{"formula": "SrHf7O15", "sg": "P-1, triclinic", "xc": "an estimate of Ce³⁺'s light (PBEsol ΔSCF and a learned potential's force constants)", "predicted Stokes shift ΔS of the Ce³⁺ activator [eV]": 0.21, "predicted full width at half maximum of each of the two Ce³⁺ emission sub-bands at room temperature [meV]": 192}